NiHf (space group P4/nmm, #129) by HISS → computed band gap E$_g$ 0.0 eV
Pd$_2$ScCd$_2$ (space group C2/m, #12) by HSE06 → computed band gap E$_g$ 0.0 eV
BiLaO$_4$ (space group C2/c, #15) by GW (G0W0 from PBEsol) → computed band gap E$_g$ 2.5 eV
Al$_2$Hf$_4$Si$_3$Ge (space group Cm, #8) by SOGGA → computed band gap E$_g$ 0.0 eV
Zr$_3$GeO$_8$ (space group I$\bar{4}$2m, #121), +2% biaxial strain in the (110) plane by HSE12s → computed band gap E$_g$ 5.8 eV
Co4N (space group Pm-3m), -1% uniaxial strain along [111] by rSCAN → computed band gap E$_g$ 0.0 eV
Pt$_6$FeMn$_2$Mg$_3$ (space group Cmmm, #65) by r2SCAN (remark: not the ground state) → computed band gap E$_g$ 0.0 eV
KLa2NbO6 (space group C2/m), -1.5% biaxial strain in the (010) plane by GW (G0W0 from HSE06) → computed band gap E$_g$ 5.8 eV
Sn$_3$Si$_2$ (space group R3m, #160) by optB88-vdW → computed band gap E$_g$ 0.0 eV
CuSr$_2$O$_4$ (space group I4/mmm, #139), at 4 GPa by HSE06 → computed band gap E$_g$ 0.0 eV
SnGe$_3$ (space group P$\bar{4}$m2, #115), +0.5% biaxial strain in the (001) plane by HSE06 → computed band gap E$_g$ 0.0 eV
CuPS (space group Pnma, #62) by rSCAN → computed band gap E$_g$ 0.0 eV
CdCu$_2$GeTe$_4$ (space group I$\bar{4}$2m, #121) by evGW@r²SCAN → computed band gap E$_g$ 0.3 eV
BaScGeF (space group P4/nmm) by HSE06 → computed band gap E$_g$ 1.4 eV
Pt$_8$WMo (space group P4/m, #83) by HSE06 → computed band gap E$_g$ 0.0 eV
scheelite-type PbWO4 (space group I41/a), started as C2/c by r2SCAN → computed band gap E$_g$ 3.7 eV [experimental value: band gap = 4.7 eV (thermoluminescence and photocurrent)]
AuIn2 (space group Fm-3m), +1.5% uniaxial strain along [110] by HSE06 → computed band gap E$_g$ 0.0 eV [experimental value: unstrained AuIn2 (Fm-3m): band gap = 0 eV (a metal, no gap)]
CaN$_6$ (space group Fddd, #70), on the lattice of SrN6 by LDA → computed band gap E$_g$ 3.2 eV
Si7C (space group P-4m2) by M06-SX (remark: doubtful) → computed band gap E$_g$ 0.2 eV
La2Rh (space group P-3m1) by HSE06 → computed band gap E$_g$ 0.0 eV
BiScBa$_2$O$_6$ (space group Fm$\bar{3}$m, #225) by r2SCAN → computed band gap E$_g$ 2.4 eV
GaCoPdSc (space group F$\bar{4}$3m, #216) by PBEsol+SOC (remark: not the ground state) → computed band gap E$_g$ 0.0 eV
MnCaF$_6$ (space group R$\bar{3}$, #148), -3% uniaxial strain along [0001] by r2SCAN → computed band gap E$_g$ 3.6 eV
LiNaRb$_2$Br$_4$ (space group P4mm, #99) by HSE06 → computed band gap E$_g$ 4.6 eV